Simulation summary

| Formula | Symmetry | Case | Theory | Average volume per atom [Å3/atom] | measured |
|---|---|---|---|---|---|
| hcp Si | P63/mmc | - | rev-vdW-DF2 | 14.7 | Si (Fd-3m): volume 20.02 Å³/atom (298 K, diffraction) |
| PtAuF4 | C2/m | - | WC | 15.4 | - |
| Pt3Pd2In | Fddd | -3% biaxial strain in the (001) plane | PET-OMAD-S (machine-learned potential) | 15.1 | - |
| Ir3AgCu4 | Cm | - | SevenNet-0 (machine-learned potential) | 13.8 | - |